{"compound": "LaFeO3 (lanthanum iron oxide)", "space_group": "Imma", "system": "-0.8% (001) biaxial strain", "lab value": "unstrained LaFeO3 (Pnma): volume 12.10 Å³/atom (50 K, diffraction)", "method": "SevenNet-l3i5 (machine-learned potential)", "cell volume per atom [Å³/atom]": 12}
{"compound": "ordered SnSi2.5Ge1.5C2", "space_group": "R3m", "system": "under 1 GPa", "method": "DFT-r2SCAN", "cell volume per atom [Å³/atom]": 16}